DFT results

SnZnO2 (P4mm) by SevenNet-0+D3(BJ) (machine-learned potential) => formation energy per atom -1.23 eV per atom
Ag3P (P6_3/mmc) by SevenNet-l3i5 (machine-learned potential) (remark: without LO-TO splitting) => ω_max(Γ) 254 cm⁻¹
B3 AlAs, under an applied pressure of 6 GPa by GW (G₀W₀@LDA) => calculated bandgap 1.87 eV; vs expt.: AlAs (zinc blende, F-43m) at ambient pressure: band gap 2.1 eV (photoresponse of surface barrier contact)
SnPbI6, freestanding sheet, in-plane strain: +1.2%, biaxial by GLLB-SC => electron effective mass m* 1.54 m0
Cd2SSe (P3m1), +1% biaxial strain in the (0001) plane by optB88-vdW (remark: doubtful: the differences between the cells may be largely numerical noise or rounding) => hole effective mass (harmonic mean over directions) 0.224 m0
PbTiO2S (Pmm2), at 9 GPa by MACE-MPA-0 (machine-learned potential) => V/N 14.9 Å3/atom
cubic ZnTe, +0.8% isotropic strain within the (001) plane by PBEsol => V/N 28.1 Å3/atom; vs expt.: unstrained ZnTe (F-43m): volume 28.22 Å³/atom (diffraction)
fcc In by MACE-MPA-0 (machine-learned potential) => bulk modulus 29 GPa; vs expt.: In (tetragonal, I4/mmm): bulk modulus 41.1 GPa (298 K)
Sr2NCl (R-3m) by HSE06@PBE => calculated Eg (direct) 3.092 eV
MgAlInO4 (R3m) by SevenNet-l3i5 (machine-learned potential) => VRH shear modulus G 61.44 GPa, Young's modulus (Voigt–Reuss–Hill average) 162.3 GPa, elastic constant C11 228.9 GPa, elastic constant C12 116.3 GPa, elastic constant C13 105.0 GPa, elastic constant C33 248.2 GPa
W4S5Te3 (P3m1), uniaxial strain ∥ [1-100]: +1% by PBE+D3(BJ) => V/N 19.8 Å3/atom
Pd2NiFe9 (P4/mmm) by PBEsol => V/N 12.1 Å3/atom